Computed values

## manganese carbide (Mn2C) in Pbcn
DFT-r2SCAN results
shear modulus: 93 GPa
Young modulus: 233 GPa

## Mn5O8 in C2/m, (31-1) surface
DFT-r2SCAN results
surface energy per unit area: 1.0 J/m^2

## GeSeS3 in I-42m
r²SCAN+rVV10 results
formation energy per atom: -0.2 eV atom⁻¹

## barium iron oxide (Ba2Fe2O5) in Ama2, (100)-oriented surface
DFT-r2SCAN results
surface energy per unit area: 0.8 J/m^2

## Cu3MgO4 in Pmm2
r²SCAN+U results
formation energy per atom: -1.3 eV atom⁻¹

## BaFe2S4 in Cccm
DFT-HSE06 results
theoretical band gap Eg: 2.6 eV

## takedaite (Ca3(BO3)2)
DFT-r2SCAN results
mean atomic volume: 11 Å³ per atom
observed: volume 11.60 Å³/atom (diffraction)

## intermetallic Mn2PdPt in Cmmm, (201)-oriented surface
DFT-r2SCAN results
surface energy per unit area: 1.9 J/m^2

## tungsten oxide (WO3) in R3c
r²SCAN+rVV10 results
theoretical smallest valence-to-conduction band separation at the same k-point: 2.81 eV
observed: WO3 (P21/c): smallest direct gap 3.5 eV (direct optical gap, photoelectrochemical)

## MgAg4 in P21/m
r²SCAN+rVV10 results
ρ_calc: 8.84 g/cc
cohesion energy: 2.99 eV atom⁻¹
density of states at the Fermi level: 0.264 per eV per atom

## barium yttrium silicide (BaY3Si2) in Pbcm
DFT-r2SCAN results
remark: the magnetic order is undecided
maximum local magnetic moment: 0.24 μ_B
μ_0M_s: 0.00 T
absolute DOS spin polarization at EF: 1 %
energy gain of the FM state over the most stable alternative spin configuration: -15 meV per magnetic atom

## barium beryllium nitride (BaBe2N2) in I4/mcm, (001)-oriented surface
DFT-r2SCAN results
surface energy per unit area: 0.8 J/m^2